Simulation summary

* Al2SeS [#160], freestanding sheet, 2-layer slab: HSE06@PBE (remark: doubtful) ionization potential 6.23 eV
* Sn3C2Ge [#156]: DFT-PBEsol density of states within about 0.2 eV of the Fermi level 0.245 states/eV per atom
* Hf3Ti3Mo2N4 [#5]: DFT-r2SCAN mean distance from Ti to its 3 nearest neighbours 2.111 Å, mean distance from Hf to its 3 nearest neighbours 2.173 Å
* YScNb2O8 [#3]: DFT-PBEsol mean distance from Nb to its 6 nearest neighbours 2.014 Å
* SnBiSbTe4 [#160], freestanding sheet, 2-layer slab: rev-vdW-DF2 mean distance to the nearest neighbour 3.098 Å, height between the outermost atoms 25.15 Å, mean spacing of the layers 13.95 Å
* Co2NiSi6 [P-3m1], As substituting for Si (next to 1 Co and 3 Ni), 16.7% As: DFT-r2SCAN lattice constant a 3.795 Å, lattice constant c 9.487 Å, mean distance from the doped site to its 4 nearest neighbours 2.366 Å, change in volume per atom 4.347 %
* HfTaSi [#69]: DFT-PBEsol density of states within about 0.4 eV of the Fermi level 0.519 states/eV per atom
* FeSe [P4/nmm], sheet, 1 layer: rev-vdW-DF2 (remark: doubtful) work function 4.57 eV [experimental value: FeSe (P4/nmm): work function 5.05 eV (on the (001) face, by laser photoemission, on a cleaved crystal)]